Computed values

According to r²SCAN, CuP2 (P21/c) has an atomization energy per atom of 3.73 eV atom⁻¹. Experiment gives CsDyZnTe3 (Cmcm) a band gap of 2.12 eV (orthorhombic, approximate). At the GGA-PBEsol level, CsDyZnTe3 (Cmcm) (remark: 4f levels left out) shows a calculated bandgap of 1.2 eV. Experimentally, BaMgF4 (Cmc21) has a static permittivity of 10 (film). At the r2SCAN0 level, BaMgF₄ (Cmc2₁) shows an ε_s of 10. As measured, Tm2S3 (Ia-3) has a volume of 24.35 Å³/atom (diffraction). According to HSE06+D3, bixbyite-type Tm₂S₃ has an average volume per atom of 23 A^3/atom. According to HSEsol, FeSb2O4 (P42/mbc) has a calculated smallest direct gap of 1.69 eV. Experiment gives Sc2Al (P63/mmc) a = 4.888, c = 6.166 Å (Ni2In type, powder, X-ray diffraction). According to revPBE, Sc₂Al (P6₃/mmc) has a lattice parameter a of 4.932 Å and a lattice parameter c of 6.212 Å. When EuB6 (Pm-3m) is measured, the volume is 10.51 Å³/atom (diffraction). At the B3LYP level, EuB₆ (Pm3̄m) shows an average volume per atom of 10 A^3/atom. As measured, Ag3CuS2 (I41/amd) has a volume of 18.41 Å³/atom (diffraction). According to BEEF-vdW, Ag₃CuS₂ (I4₁/amd) has an average volume per atom of 20 A^3/atom. At the vdW-DF2 level, spinel CdFe2O4 (Fd-3m) shows a local spin moment on Fe of 3.61 μB. In experiments on RbI (Fm-3m), the electronic permittivity is 2.58 (squared refractive index extrapolated from visible to infinite wavelength). At the r2SCAN+rVV10 with independent particles and HSE06's gap level, NaCl-type RbI (on the r2SCAN+rVV10 structure) shows an ε_∞ of 2.88. As measured, MgNb2O6 (Pbcn) has a = 14.188, b = 5.7, c = 5.033 Å (diffraction, on the paper's own axes). According to r2SCAN+D4, MgNb2O6 (Pbcn) has a lattice parameter a of 14.188 Å, a lattice parameter b of 5.698 Å and a lattice parameter c of 5.017 Å. Experimentally, Y3Sc2Al3O12 (Ia-3d) has a band gap of 6.0 eV (garnet, 298 K). According to an optimally tuned hybrid with spin-orbit coupling, Y₃Sc₂Al₃O₁₂ (Ia3̄d) (on the r2SCAN structure) has a calculated bandgap of 7.3 eV. According to LAK, Sr(OH)₂ (Pnma) has an average volume per atom of 12 A^3/atom. Experimentally, SrMn2As2 (P-3m1) has a = 4.296, c = 7.3 Å (trigonal CaAl2Si2-type, 300 K, hexagonal setting, powder XRD Rietveld). At the GGA-PBEsol level, SrMn₂As₂ (P3̄m1) shows a lattice parameter a of 4.114 Å and a lattice parameter c of 7.175 Å. In the lab, Si (Fd-3m) shows a bulk modulus of 99 GPa (experimental reference value). According to MS2, diamond cubic Si (Fd-3m) has a bulk modulus B_0 of 101 GPa. According to r²SCAN, CaC2-type LuC₂ (I4/mmm) has an atomization energy per atom of 6.81 eV atom⁻¹. Experimentally, Pb (Fm-3m) has a bulk modulus of 42 GPa (298 K). According to PET-OMat, Reuss's bound at 300 K, on a structure that the potential relaxed and DFT didn't, Pb (Fm3̄m) has a bulk modulus B_0 of 41 GPa. According to r²SCAN, Cu₃Mg(OH)₆Cl₂ (P3̄m1) has an E_form of -1.2 eV atom⁻¹. According to HSEsol, ZrIrSn (P6̄2c) has an E_form of -1.0 eV atom⁻¹. In the lab, LiNb3O8 (P21/c) shows a = 7.456 Å (powder X-ray diffraction, on the paper's own axes). At the PBE0 level, LiNb₃O₈ (P2₁/c) shows a lattice parameter a of 7.482 Å, a lattice parameter b of 5.016 Å, a lattice parameter c of 15.314 Å and a β of 107.24 deg. At the revPBE level, CrP4 (C2/c) shows an average volume per atom of 15 A^3/atom. Experimentally, ZnWO4 (P2/c) has a bulk modulus of 145 GPa (wolframite). According to SCAN, ZnWO₄ (P2/c) has a bulk modulus B_0 of 165 GPa. According to RPBE, brucite (Mg(OH)₂) (remark: it relaxed far from the starting structure; the highest polar mode's) has a long-wavelength transverse optical (TO) phonon frequency of 3792 1/cm. At the BEEF-vdW level, LiGaO₂ (Pna2₁) shows a bulk modulus B_0 of 87 GPa. In the lab, AgGaS2 (I-42d) shows a C33 of 75.1 GPa (chalcopyrite), a C44 of 24.1 GPa (tetragonal, single crystal, 298 K) and a C66 of 30.8 GPa (chalcopyrite, Brillouin scattering). According to optB86b-vdW, chalcopyrite AgGaS2 (I-42d) has a c33 of 75.0 GPa, a c44 of 18.1 GPa and a c66 of 31.3 GPa. As measured, Rh2O3 (III, Pbca) has a band gap of 1.2 eV. At the HSE06+D3 level, Rh2O3 (R-3c) shows a calculated smallest direct gap of 2.76 eV. At the B3LYP level, MnP-type CrAs shows an E_form of -0.3 eV atom⁻¹. According to AM05, EuCdGeS₄ (Ama2) has a local spin moment on Eu of 6.74 μB. At the BEEF-vdW level, olivine-type Cd₂GeO₄ shows an E_form of -1.4 eV atom⁻¹. According to r2SCAN+rVV10, 1T-VSe₂ (P3̄m1) has an atomization energy per atom of 4.29 eV atom⁻¹. At the rev-vdW-DF2 level, YbAl₂ (Fd3̄m) shows an E_form of -0.4 eV atom⁻¹. At the PBE0 level, Pb₃BiV₃O₁₂ (Cc) (on the r2SCAN structure) shows a calculated bandgap of 4.4 eV.